First-principles data

Formula & Symmetry & Case & Method & Remark & Result & experiment \\
\hline
Ba2MoWO8 & P2/c & 2/2 superlattice & HSE06 & - & cell volume per atom 16.9 A^3/atom & - \\
Hf4ZnSn & P4/nmm & 2 + 2 superlattice & HSE06 & - & theoretical band gap 0.00 eV & - \\
Ba2Ag2In & Immm & - & PET-MAD-S 1.6 (machine-learned potential) & - & bulk modulus B 31 GPa & - \\
Ag2B & P63/mmc & - & HSE06 & doubtful: it includes the strain energy of another functional's geometry & E_form 0.86 eV atom⁻¹ & - \\
BaSrMg4Cu2In2 & P4mm & 2/2 superlattice & PBEsol & - & cell volume per atom 25.3 A^3/atom & - \\
IrGa & Pnma & - & PET-OMat-S (machine-learned potential) & - & E_form -0.30 eV atom⁻¹ & IrGa (Pm-3m): formation enthalpy -86.6 kJ/mol, or -0.4488 eV/atom (298 K, direct synthesis calorimetry) \\
Mg2SnSiN4 & Pm & 2/2 superlattice & SCAN & - & cell volume per atom 12.2 A^3/atom & - \\
ZrTiAl6 & I4mm & 1 + 1 superlattice & PET-OMat-S (machine-learned potential) & - & E_form -0.43 eV atom⁻¹ & - \\
TaNbMn2Ni4 & P4/mmm & 1 + 1 superlattice & MS-B86bl & - & DOS near EF (about ±0.4 eV) 0.653 states/eV per atom; degree of spin polarisation around EF -39.53 %; maximum local spin moment 2.654 Bohr magnetons & - \\
ScInAl2Sb4 & P3m1 & 2/2 superlattice & SevenNet-0 (machine-learned potential) & - & cell volume per atom 29.5 A^3/atom & - \\
Pb2HfZrO6 & Amm2 & 1 + 1 superlattice & r²SCAN & - & cell volume per atom 14.4 A^3/atom & - \\
Ti4InPb & Amm2 & 1/1 superlattice & r²SCAN & - & average distance between In and its 10 nearest neighbours 2.950 Å & - \\
HfTiBr3Cl3 & P31m & 1/1 superlattice & PBEsol+DMFT & - & largest long-lived d-shell local moment in the paramagnetic state 1.530 Bohr magnetons; largest instantaneous d-shell magnetic moment 1.871 Bohr magnetons & - \\
Hf3Ti3Te4Se2 & R32 & 1/1 superlattice & PBEsol+DMFT & - & largest long-lived d-shell local moment in the paramagnetic state 0.104 Bohr magnetons; largest instantaneous d-shell magnetic moment 1.685 Bohr magnetons; ratio of the quasiparticle effective mass to the band mass 1.162 & - \\
Sr2SbBr & R-3m & - & HSE06 & - & cell volume per atom 37.3 A^3/atom & - \\
CsKAgF5 & Pmmm & 3/3 superlattice & PET-MAD-S 1.6 (machine-learned potential) & - & cell volume per atom 20.1 A^3/atom & - \\